When Sc₃HfN₄ (C2/m) is calculated with DFT-r2SCAN, the bulk modulus is 229 GPa.
When calcite-type indium orthoborate is calculated with DFT-r2SCAN, the magnetic moment is 0.00 μB/atom.
When Rh₈ZnGeSi₂ (Pm) is calculated with DFT-r2SCAN, the formation energy is -0.54 eV/atom.
When Be₂SnSiP₄ (I-4) is calculated with DFT-HSE06, the volume is 18.1 Å³/atom.
When Li₂Rh₃As (R-3m) is calculated with DFT-r2SCAN (remark: the magnetic order is undecided), the largest atomic moment is 0.21 μB, the magnetisation is 0.08 T, the size of the spin polarisation at Fermi level is 18 % and the lead of parallel spins over the best other order is 0.0 meV per magnetic atom.
We ran a photodiode's simulation (drift-diffusion, with HSE06's gap and AMSET on r2SCAN's bands) on BiCdO₃ (R3) (wavelength: 430, thickness: 400, diameter: 20, bias: 0.8, gap: HSE06, bands: semilocal) and found that its photodiode bandwidth is 3.05 GHz, its quantum efficiency at 430 nm is 47 %, its bandwidth-efficiency product is 1.43 GHz and its saturation current density is 1829.0 A/cm².
When BiVO4 (P21/c) is calculated with r2SCAN+U, the volume is 14.3 Å³/atom. Experiment gives BiVO4 (Pbcn) a volume of 13.46 Å³/atom (diffraction).
We ran DFT-r2SCAN on CoNi₃Be₄ (Im-3m) and found that its formation energy is -0.43 eV/atom.
We ran DFT-r2SCAN on the (912) facet of ZnBeS₂ (Cm) and found that its surface energy is 0.57 J/m2.
We ran linear response in PBEsol on LiPd₄O₅ (P2/m) and found that its electron-phonon coupling λ is 0.06.
We ran DFT-r2SCAN on the (100) facet of AgMgBeAlTe₄ (Pc) and found that its surface energy is 0.32 J/m2.
We ran harmonic phonons in HSE06 (as a correction to r2SCAN's) on LiAgAl2Te4 (Pc) and found that its lowest optical phonon at Γ (negative if imaginary) by HSE06 is 32 cm⁻¹, its highest phonon at Γ without the LO shift by HSE06 is 336 cm⁻¹, its lowest phonon among the waves that double the cell (negative if imaginary) by HSE06 is 29 cm⁻¹, its most imaginary phonon (negative, or 0 if there is none) by HSE06 is 0 cm⁻¹, its top of the phonon spectrum by HSE06 is 348 cm⁻¹ and its mean phonon frequency by HSE06 is 167 cm⁻¹.